{"compound": "V2BeP", "space_group": "P21/m", "method": "r²SCAN", "volume [Å³ per atom]": 11.2}
{"compound": "hexagonal perovskite BaNiO3", "method": "PBE+U", "volume [Å³ per atom]": 13.6, "observed": "volume 13.20 Å³/atom (diffraction)"}